We ran rVV10 on Ba4Ge3S9Cl2 (P63) and found that its volume is 28.3 Å³ per atom. In experiments on it, the volume is 27.96 Å³/atom (293 K, diffraction).
We ran SCAN on monoclinic Li₂SO₄·H₂O (P2₁) and found that its formation energy is -1.78 eV per atom. When it is measured, the formation enthalpy is -411.57 kcal/mol for Li2SO4(H2O) (298 K).
We ran RPA on tetragonal BeSO₄ (I-4) (using the r²SCAN-relaxed structure) and found that its formation energy is -1.96 eV per atom. In experiments on it, the formation enthalpy is -288.05 kcal/mol (α, 298 K).
We ran GGA-PBEsol on Ga2SnGeS6 (Fdd2) and found that its formation energy is -0.51 eV per atom.
We ran optB86b-vdW on cubic HfRh₃ (Pm-3m) and found that its formation energy is -0.75 eV per atom.
When rock-salt CaTe (Fm-3m) is calculated with LDA, the isotropic shear modulus is 27.8 GPa, the isotropic Young's modulus is 68.9 GPa, the isotropic Poisson's ratio is 0.241, the elastic constant C11 is 104 GPa, the elastic constant C12 is 14.3 GPa and the elastic constant C13 is 14.3 GPa.
When rhombohedral InF₃ (R-3c) is calculated with HSE06+D3, the formation energy is -2.65 eV per atom. Measurements on InF3 (R-3c) find a formation enthalpy of -1189 kJ/mol.
When LiAl(PO4)(OH) (P-1) is calculated with r²SCAN+D4, the volume is 8.8 Å³ per atom. Measurements on it find a volume of 8.90 Å³/atom (diffraction).
We ran r²SCAN on wurtzite CdS and found that its formation energy is -0.81 eV per atom. Measurements on CdS (P63mc) find a formation enthalpy of -34.5 kcal/mol (α, wurtzite, 298 K).
When double perovskite Ca₂InNbO₆ is calculated with r²SCANh, the calculated band gap is 4.95 eV.
We ran r²SCAN+U+rVV10 on CdI2-type TiCl₂ (remark: it relaxed far from the starting structure) and found that its calculated band gap is 2.08 eV.
When spinel CdCr₂Se₄ (Fd-3m) (using the r²SCAN-relaxed structure) is calculated with LC-ωPBE, the calculated band gap is 5.51 eV. As measured, it has an optical gap of 1.35 eV (spinel, 190 K, optical absorption edge).
We ran HSEsol on orthorhombic Bi₂ZnB₂O₇ (Pba2) and found that its elastic constant C33 is 188 GPa, its elastic constant C44 is 61.9 GPa and its elastic constant C66 is 51.2 GPa.
We ran optB86b-vdW on cubic SrB₆ (Pm-3m) and found that its formation energy is -0.48 eV per atom. As measured, it has a formation enthalpy of -50.4 kcal/mol (298 K).
We ran rev-vdW-DF2 on LiBaB9O15 (R-3c) and found that its lattice constant a is 11.019 Å and its lattice constant c is 17.139 Å. In the lab, it shows a = 10.964, c = 17.033 Å (293 K, diffraction).
When tetragonal Zr₂Ga (I4/mcm) is calculated with r²SCAN+D3, the formation energy is -0.54 eV per atom. Experiment gives it a formation enthalpy of -160.2 kJ/mol (powder, high-temperature direct synthesis calorimetry).
When Pt is calculated with RPBE, the volume is 15.9 Å³ per atom. Measurements on Pt (Fm-3m) find a volume of 15.09 Å³/atom (diffraction).
When Cs3Bi2Br9 (P-3m1) is calculated with r²SCANh, the lattice constant a is 8.032 Å and the lattice constant c is 9.928 Å. Measurements on it find a = 7.967, c = 9.842 Å (layered vacancy-ordered perovskite, 300 K, powder XRD).
When tetragonal WB is calculated with r²SCANh, the formation energy is -0.39 eV per atom. In the lab, WB (I41/amd) shows a formation enthalpy of -0.368 eV/atom (tetragonal, 298 K).
We ran BLYP on GdFeO₃ perovskite (remark: of the electrons alone, at long wavelengths) and found that its refractive index is 3.43 and its birefringence is 0.165.
We ran r²SCAN+D3 on Co4Nb2O9 (P-3c1) (remark: D3 may have made this false) and found that its calculated least direct gap is 0.94 eV.
We ran r²SCAN+rVV10 on lorandite (TlAsS₂) and found that its volume is 25.8 Å³ per atom. Experimentally, it has a volume of 25.73 Å³/atom (diffraction).
When Nb4AlC3 (P63/mmc) is calculated with r²SCAN0, the lattice constant a is 3.126 Å and the lattice constant c is 24.109 Å. In experiments on it, a = 3.13, c = 24.12 Å.
We ran revTPSS on alpha-CsCl (Pm-3m) and found that its TO phonon at Γ is 87.4 cm⁻¹. Experiment gives it a zone-centre TO phonon of 99 cm⁻¹ (infrared reflectivity oscillator fit).